rev-vdW-DF2 predicts that TaPtS4 in P2/m (remark: doubtful: it includes the strain energy of another functional's geometry) has an E_form of -0.7 eV atom⁻¹.
HSE06@PBE gives ZnSe (on the lattice of ZnS) a computed Eg (direct) of 3.062 eV. Experiment gives unstrained ZnSe (F-43m) a band gap of 2.8 eV (bulk).
DFT-PBEsol predicts that GeSi3 in R-3m has a frequency of the lowest Γ-point optical mode (negative values denote imaginary frequencies) of 32.82 1/cm.
AM05 gives Y2Ga3AlN6 in Cm a computed Eg (direct) of 1.837 eV.
GFN1-xTB (tight binding) gives Ag5Cl3I2 in Immm (+2% biaxial strain in the (001) plane) a me* of 0.55 m0.
MACE-MPA-0 (machine-learned potential) predicts that LuPO4 in P6222 has an E_form of -3.2 eV atom⁻¹. As measured, LuPO4 (I41/amd) has a formation enthalpy of -1956 kJ/mol (powder, 298.15 K, oxide-melt solution calorimetry).
CHGNet 0.3.0 (machine-learned potential) predicts that Ba2InSbSe5 in Cmc2_1 has a volume per atom of 32 A^3/atom. Measurements on it find a volume of 29.56 Å³/atom (153 K, diffraction).
DFT (LDA) gives a sheet of Mo2S3Se (remark: doubtful) an ionization potential (IP) of 5.8 eV.
rev-vdW-DF2 gives PbReS2Se2 in P3m1 a volume per atom of 23 A^3/atom.
DFT (LDA) gives Ge3Si5 in P3m1 (-3% biaxial strain in the (0001) plane, other dimensions held) a strain energy of 28.31 meV/atom and an average of the two in-plane principal stresses (tension taken as positive) of -7.926 GPa.
DFT-PBE gives YScIn2N4 in Pmm2 (remark: doubtful) a hole effective mass mh* harmonically averaged over directions of 0.694 m0.
SevenNet-l3i5 (machine-learned potential) gives Pb3Ge5 in P3m1 (remark: doubtful: it relaxed to a cell whose proportions differ from the given one's by over 8%; without LO-TO splitting) a highest phonon wavenumber at q = 0 (without LO–TO splitting) of 219 1/cm.